First-principles data

When SrSnO3 (Pnma) at ambient pressure is measured, the volume is 13.13 Å³/atom (diffraction). Calculations on tetragonal SrSnO<sub>3</sub> (2.5 GPa) with PET-MAD-S 1.6 (machine-learned potential) yield an atomic volume of 13.1 Å3/atom.
Calculations on orthorhombic ZrGe<sub>2</sub>O<sub>6</sub> (C222, No. 21) with rigid-ion Morse (force field) (remark: without LO-TO splitting) yield a top zone-centre optical mode of 1058 1/cm.
With MACE-MPA-0 (machine-learned potential), we obtain for ZrCoH3 (Cmcm) (+3.38% shear strain between [001] and [010]) an elastic strain energy of 1.983 meV per atom and a shear stress component of 2.397 GPa.
Calculations on a two-dimensional crystal of TlGaTe<sub>2</sub> (uniaxial strain of -0.75% in the sheet plane, transverse to the shortest primitive vector) with revPBE (remark: doubtful) yield an IP of 4.51 eV.
Calculations on monoclinic ordered Rb<sub>0.4</sub>K<sub>0.6</sub>Cl (C2/m, No. 12) (under biaxial strain of +2.4% in the (010) plane) with SevenNet-0 (machine-learned potential) yield an atomic volume of 30.6 Å3/atom.
Calculations on WReSTe3 (P3m1) with r2SCAN yield an electronic density of states near the Fermi level (within about 0.2 eV) of 0.489 states/eV per atom.
With PBEsol, we obtain for Lu2YSc3O9 (P3m1) (-3% biaxial strain in the (0001) plane) an electron effective mass of 1.25 mₑ.
With BLYP, we obtain for Li2NbSe2 (P-4m2) (+2.4% biaxial strain in the (001) plane, other dimensions held) an electronic density of states near the Fermi level (within about 0.2 eV) of 0.962 states/eV per atom, an elastic strain energy of 6.174 meV per atom and an average in-plane stress (tensile positive) of 1.804 GPa.
Calculations on trigonal ordered Cd<sub>0.5</sub>Zn<sub>0.5</sub>S (P3m1, No. 156) with PBEsol yield a bulk modulus of 67 GPa.
Calculations on a two-dimensional crystal of ordered PtS<sub>0.5</sub>Te<sub>0.5</sub> with LDA (remark: doubtful) yield a WF of 4.81 eV.
With PET-OMat-S (machine-learned potential), we obtain for tetragonal Fe<sub>3</sub>Pt<sub>2</sub>Co<sub>3</sub> (P-4m2, No. 115) ((001)-plane biaxial strain: +1%, cell clamped out of plane) an elastic strain energy of 2.779 meV per atom and an average in-plane stress (tensile positive) of 3.461 GPa.
Experiment gives InI (Cmcm) at ambient pressure a volume of 37.20 Å³/atom (diffraction). Calculations on orthorhombic InI (Cmcm, No. 63) (3 GPa) with SevenNet-0 (machine-learned potential) yield an atomic volume of 32.9 Å3/atom.